Calculated properties

| formula | symmetry | case | measured | method | result |
|---|---|---|---|---|---|
| In3PAs2 | P3m1 | - | - | PET-MAD-S 1.6+D3(BJ) (machine-learned potential) | elastic constant C44 22.16 GPa; VRH Poisson's ratio 0.316; Vickers hardness H_V from an empirical formula 3.853 GPa; isotropic aggregate V_P 4.203 km/s; aggregate shear-wave velocity V_S 2.181 km/s; Debye temperature from elastic constants 241.9 K |
| CuSe | No. 225 | - | - | PBE | elastic constant C44 24.25 GPa; VRH Poisson's ratio 0.327; isotropic aggregate V_P 4.411 km/s; aggregate shear-wave velocity V_S 2.239 km/s; Debye temperature from elastic constants 289.0 K |
| rutile SnO2 | P42/mnm | - | C44 103.1 GPa (single crystal, 300 K), Poisson's ratio 0.29 (single crystal, Voigt-Reuss-Hill average of ultrasonic elastic constants) | PBEsol | elastic constant C44 89.10 GPa; VRH Poisson's ratio 0.300 |
| Fe₇PtPd₆ | No. 123 | - | - | SevenNet-l3i5 (machine-learned potential) | elastic constant C44 68.38 GPa; VRH Poisson's ratio 0.358; isotropic aggregate V_P 4.649 km/s; aggregate shear-wave velocity V_S 2.184 km/s; Debye temperature from elastic constants 303.3 K |
| In5P3Bi2 | I-4m2 | on the lattice of In5P3Sb2 | - | SevenNet-0 (machine-learned potential) | elastic constant C44 7.13 GPa; VRH Poisson's ratio 0.410; isotropic aggregate V_P 3.102 km/s; aggregate shear-wave velocity V_S 1.213 km/s; Debye temperature from elastic constants 131.4 K |
| ZnTlInO4 | R3m | - | - | PBE | elastic constant C44 39.35 GPa; VRH Poisson's ratio 0.370; isotropic aggregate V_P 4.737 km/s; aggregate shear-wave velocity V_S 2.150 km/s; Debye temperature from elastic constants 298.2 K |
| InGaAl₂O₆ | No. 146 | - | - | SevenNet-l3i5 (machine-learned potential) | elastic constant C44 76.99 GPa; VRH Poisson's ratio 0.296; isotropic aggregate V_P 7.575 km/s; aggregate shear-wave velocity V_S 4.077 km/s; Debye temperature from elastic constants 626.9 K |
| ordered PbS₀.₅Se₀.₅ | No. 156 | - | - | PBEsol | elastic constant C44 11.86 GPa |
| Ni₂Pd | No. 164 | - | - | SevenNet-l3i5 (machine-learned potential) | elastic constant C44 54.03 GPa; VRH Poisson's ratio 0.336; isotropic aggregate V_P 5.153 km/s; aggregate shear-wave velocity V_S 2.563 km/s; Debye temperature from elastic constants 367.3 K |
| Pt | No. 225 | - | C44 76.5 GPa (fcc), Poisson's ratio 0.39 (298 K), longitudinal speed of sound 3.96 km/s (polycrystal, 293 K), transverse speed of sound 1.67 km/s (298 K), Debye temperature 234 K (fcc, bulk value) | PBE | elastic constant C44 66.56 GPa; VRH Poisson's ratio 0.396; isotropic aggregate V_P 3.977 km/s; aggregate shear-wave velocity V_S 1.653 km/s; Debye temperature from elastic constants 223.0 K |
| CdS | R-3m | on the lattice of MnS | unstrained CdS (P63mc): Poisson's ratio 0.364 (isotropic average of measured elastic constants), longitudinal speed of sound 4.47 km/s, transverse speed of sound 1.76 km/s; unstrained CdS (wurtzite, P63mc): Debye temperature 220 K | PBE | elastic constant C44 86.93 GPa; VRH Poisson's ratio 0.360; isotropic aggregate V_P 5.941 km/s; aggregate shear-wave velocity V_S 2.779 km/s; Debye temperature from elastic constants 363.0 K |
| InAl₂N₂As | No. 119 | - | - | PET-OMAD-S (machine-learned potential) | elastic constant C44 69.90 GPa; VRH Poisson's ratio 0.330; Vickers hardness H_V from an empirical formula 6.821 GPa; isotropic aggregate V_P 6.077 km/s; aggregate shear-wave velocity V_S 3.063 km/s; Debye temperature from elastic constants 409.1 K |
| In4Ga3AlN8 | P3m1 | - | - | GFN1-xTB (tight binding) | elastic constant C44 30.01 GPa; VRH Poisson's ratio 0.316; Vickers hardness H_V from an empirical formula 5.503 GPa; isotropic aggregate V_P 4.919 km/s; aggregate shear-wave velocity V_S 2.550 km/s; Debye temperature from elastic constants 344.9 K |
| W₃CrO₁₂ | No. 148 | - | - | PET-OMAD-S (machine-learned potential) | elastic constant C44 55.43 GPa; VRH Poisson's ratio -0.036; isotropic aggregate V_P 4.119 km/s; aggregate shear-wave velocity V_S 2.963 km/s; Debye temperature from elastic constants 410.2 K |
| Fe₃Co₂ | No. 139 | - | - | EAM (force field) | elastic constant C44 127.0 GPa |
| WVGe₂Si₂ | No. 99 | - | - | MACE-MPA-0 (machine-learned potential) | elastic constant C44 118.5 GPa; VRH Poisson's ratio 0.205; isotropic aggregate V_P 6.221 km/s; aggregate shear-wave velocity V_S 3.788 km/s; Debye temperature from elastic constants 516.4 K |